Simulation summary

PBEsol run on CaBa3Te4 in No. 65 (remark: without LO-TO splitting) finished: highest-frequency Γ mode without LO–TO splitting = 155 1/cm
GFN1-xTB (tight binding) run on PbSe2 (lead diselenide) in No. 140, +1.5% [100] uniaxial strain (remark: without LO-TO splitting) finished: highest-frequency Γ mode without LO–TO splitting = 299 1/cm
MACE-MPA-0 (machine-learned potential) run on CuTa5 in No. 65 (remark: without LO-TO splitting) finished: highest-frequency Γ mode without LO–TO splitting = 144 1/cm
PBEsol run on PtTiSi in No. 62 (remark: without LO-TO splitting) finished: highest-frequency Γ mode without LO–TO splitting = 452 1/cm
PBEsol run on rock-salt strontium oxide, +0.5% [110] uniaxial strain (remark: without LO-TO splitting) finished: highest-frequency Γ mode without LO–TO splitting = 207 1/cm; vs measured: unstrained SrO (Fm-3m): highest zone-centre phonon 224.2 cm⁻¹ (TO mode)
r2SCAN+D3(BJ) run on GaAlSe2 in No. 8, in the AlGaTe2 lattice (remark: without LO-TO splitting) finished: highest-frequency Γ mode without LO–TO splitting = 386 1/cm
SG4 run on InCu2Mg3 in No. 123 (remark: without LO-TO splitting) finished: highest-frequency Γ mode without LO–TO splitting = 266 1/cm
PBEsol run on Zn4CdMgS6 in No. 25 (remark: without LO-TO splitting) finished: highest-frequency Γ mode without LO–TO splitting = 401 1/cm
r²SCAN run on AuSrAs in No. 194 (remark: without LO-TO splitting) finished: highest-frequency Γ mode without LO–TO splitting = 157 1/cm
PET-MAD-S 1.6+D3(BJ) (machine-learned potential) run on Ba2PtSe in R-3m (remark: without LO-TO splitting) finished: highest-frequency Γ mode without LO–TO splitting = 131 1/cm
LDA run on CsGeSbI6 in No. 149, at 3 gigapascals (remark: without LO-TO splitting) finished: highest-frequency Γ mode without LO–TO splitting = 185 1/cm
r²SCAN run on Cd5PbSe6 in No. 146 (remark: without LO-TO splitting) finished: highest-frequency Γ mode without LO–TO splitting = 191 1/cm
PBEsol run on Mg5SSe4 in Immm, at 8 GPa (remark: without LO-TO splitting) finished: highest-frequency Γ mode without LO–TO splitting = 347 1/cm
r²SCAN run on Al3GaN4 in No. 215, at 5 gigapascals (remark: without LO-TO splitting) finished: highest-frequency Γ mode without LO–TO splitting = 745 1/cm
rVV10 run on BiSbTe5 in Cm (remark: without LO-TO splitting) finished: highest-frequency Γ mode without LO–TO splitting = 156 1/cm
r²SCAN run on Pb2AlNbO6 in Fm-3m, +3.6% shear strain between [001] and [110] (remark: without LO-TO splitting) finished: highest-frequency Γ mode without LO–TO splitting = 813 1/cm